Calculated properties

MnBi2 (space group I4/mcm) by r2SCAN+rVV10 → volume 25 Å³/atom
Zr3Tl (space group Pm-3m) by r2SCAN → volume 22 Å³/atom
MnF<sub>3</sub> (space group I4<sub>1</sub>/a, tetragonal) by r2SCAN+U → volume 18 Å³/atom; vs observed: MnF3 (C2/c): volume = 12.55 Å³/atom (diffraction)
LiDyS<sub>2</sub> (space group R-3m, rhombohedral) by vdW-DF3-opt2 → volume 20 Å³/atom
HgCd<sub>2</sub>I<sub>6</sub> (space group I-42m, tetragonal) by r2SCAN → volume 57 Å³/atom
KPtF<sub>6</sub> (space group R-3, rhombohedral) by r2SCAN → volume 14 Å³/atom
Ba<sub>2</sub>ZrSi<sub>2</sub>O<sub>8</sub> (space group P4bm, tetragonal) by r2SCAN → volume 15 Å³/atom
Be3Al2C3 (space group P63/mmc) by r2SCAN → volume 9 Å³/atom
LuTi<sub>2</sub>Se<sub>4</sub> (space group C2/m, monoclinic) by r2SCAN → volume 22 Å³/atom
RbLuMg<sub>3</sub>Se<sub>5</sub> (space group P3m1, trigonal) by r2SCAN+rVV10 → volume 27 Å³/atom
ZrMnAs (space group P4/nmm, tetragonal) by r2SCAN → volume 16 Å³/atom
ZrFeSi (space group Pnma, orthorhombic) by r2SCAN → volume 15 Å³/atom